Computed values

Calculations on FeGdKO₃ [Cmcm] with r2SCAN+U yield a site moments (Gd) of 6.84 μB and a site moments (Fe) of -3.12 μB.

With DFT (r2SCAN), we obtain for Pt₆Mg₂B [P4/mmm] a field gradient Vzz (Mg) of -0.05 ×10²¹ V/m², a field gradient's asymmetry (Mg) of 0.00, a quadrupole coupling size (Mg) of 0.227 MHz, a highest NQR line (Mg) of 0.068 MHz, a field gradient Vzz (B) of -0.16 ×10²¹ V/m² and a field gradient's asymmetry (B) of 0.00.

Calculations on TcFr₂Br₆ [Fm-3m] with r2SCAN+rVV10 yield a mean spins with what they induce (Tc) of 3 μB.

With DFT (r2SCAN), we obtain for Hf₂ON₂ [I4/mmm] a shear modulus of 45.5 GPa, a Young's modulus of 125 GPa, a Poisson ratio of 0.38, a density of 7.70 g/cm³, a hydrostatic bulk modulus of 167 GPa and a universal anisotropy index of 3.1.

Calculations on AuP₂O₆ [C2/c] with DFT (r2SCAN) yield a gap slope with pressure of -14.8 meV/GPa, a computed gap slope with log volume of 0.33 eV, a computed least direct gap slope with log volume of 0.22 eV, a log moment slope with log volume of 0.03 and a hydrostatic bulk modulus of 22.3 GPa.

Calculations on Zn₅Cu₆Mn [Immm] with DFT (r2SCAN) yield a plasma frequency of 7.20 eV, a rms Fermi velocity of 9.77 ×10⁵ m/s, a resistivity times mean free path of 9.86 ×10⁻¹⁶ Ω m², a lowest plasma frequency of 6.61 eV, a highest plasma frequency of 7.61 eV and a resistivity times mean free path along best axis of 8.72 ×10⁻¹⁶ Ω m².

Calculations on AlPd₅Sc₂ [Pbam] with DFT (r2SCAN) yield a wavelength (dip in reflectance) of 690 nm and a reflectance (dip in reflectance) of 51 %.

Calculations on AlAu₆Mg₈ [R-3] with DFT (r2SCAN) yield a field gradient Vzz (Al) of 3.50 ×10²¹ V/m², a field gradient's asymmetry (Al) of 0.00, a quadrupole coupling size (Al) of 12.4 MHz and a highest NQR line (Al) of 3.73 MHz.

Calculations on Zr3Pt2AuAl3 [P-62m] with DFT (r2SCAN) yield an interband ε2 (3 eV) of 14 and an interband ε2 (5 eV) of 10.

Calculations on Ga₂AuBa [R-3m] with DFT (r2SCAN) yield a colour CIELAB (L*) of 74, a colour CIELAB (a*) of 2, a colour CIELAB (b*) of 10 and a colour CIELAB (C*) of 10.

Calculations on CaGe₇N₁₀ [Pc] with r2SCAN shifted to the HSE06 gap yield a refractive index at 589 nm (at 33° from c) of 2.09, a refractive index at 589 nm (along b) of 2.11 and a refractive index at 589 nm (at 18° from a) of 2.12.

Calculations on InAgNa₂Br₆ [R3] with r2SCAN+rVV10 shifted to the HSE06 gap yield a refractive index at 589 nm (across c) of 2.03 and a refractive index at 589 nm (along c) of 2.06.

With hybrid DFT (HSE06), we obtain for TcCa₂NaH₆ [Fm-3m] a computed least direct gap of 3.05 eV and a computed band gap with spin-orbit coupling of 3.02 eV.

Calculations on La2NiCu5 [Cmcm] with DFT (r2SCAN) yield a mean Bader charge (La) of 1.42 e, a mean Bader charge (Ni) of -0.85 e and a mean Bader charge (Cu) of -0.40 e.

With r2SCAN+rVV10, we obtain for CeLaO₂Br₂ [P4mm] an electrons per atom (filled shells, Ce 4f) of 1.2, a band centre from the valence band top (filled shells, Ce 4f) of -0.49 eV, an electrons per atom (filled shells, O 2p) of 4.7, a band centre from the valence band top (filled shells, O 2p) of -4.49 eV, an electrons per atom (filled shells, Br 4p) of 5.4 and a band centre from the valence band top (filled shells, Br 4p) of -4.48 eV.

With DFT (r2SCAN), we obtain for RhNiMn₂N [P4/mmm] a states at the Fermi level per eV per atom of its element (Mn 3d) of 0.20, a states at the Fermi level per eV per atom of its element (Ni 3d) of 0.67, a states at the Fermi level per eV per atom of its element (Rh 4d) of 0.77 and a states at the Fermi level per eV per atom of its element (N 2p) of 0.10.

With DFT (r2SCAN), we obtain for AlGd₃O₆ [Cmc2₁] a mean Bader basin volume (Gd) of 14.5 Å³, a mean Bader basin volume (Al) of 3.7 Å³ and a mean Bader basin volume (O) of 14.9 Å³.

Calculations on tysonite-type BiF₃ with r2SCAN shifted to the HSE06 gap+SOC yield a refractive index at 589 nm (across c) of 1.97 and a refractive index at 589 nm (along c) of 1.98. As measured, BiF3 (cubic, Fm-3m) has a refractive index of 1.74 (at 589 nm). As measured, BiF3 (phase not stated) has a refractive index of 1.74 (at 589 nm).

Calculations on SnYS [P4/nmm] with DFT (r2SCAN) yield a states at the Fermi level of 0.36 per eV per atom.

Calculations on C₆H₅ClIN [P2₁2₁2₁] with r2SCAN+rVV10 yield a quadrupole coupling size (I) of 1803 MHz, a highest NQR line (I) of 540 MHz, a field gradient Vzz (Cl) of 34.5 ×10²¹ V/m², a field gradient's asymmetry (Cl) of 0.07, a quadrupole coupling size (Cl) of 68.1 MHz and a highest NQR line (Cl) of 34.1 MHz.

With r2SCAN+rVV10, we obtain for Au₂KAsS₄ [I222] a nearest neighbours (As–S) of 2.21 Å, a nearest neighbours (Au–S) of 2.32 Å and a nearest neighbours (K–S) of 3.32 Å.

Calculations on Zr3TiN [Pm-3m] with DFT (r2SCAN) yield a mean Bader basin volume (Zr) of 19.5 Å³, a mean Bader basin volume (Ti) of 20.4 Å³ and a mean Bader basin volume (N) of 12.5 Å³.

With hybrid DFT (HSE06), we obtain for Lu₂S₃ [R-3c] a computed least direct gap of 3.85 eV and a computed band gap with spin-orbit coupling of 3.44 eV. In experiments on it, the band gap is 3.2 eV.

Calculations on Cu₂MgYGe₂ [P-3m1] with DFT (r2SCAN) yield a colour CIELAB (L*) of 72, a colour CIELAB (a*) of 3, a colour CIELAB (b*) of 0.00 and a colour CIELAB (C*) of 3.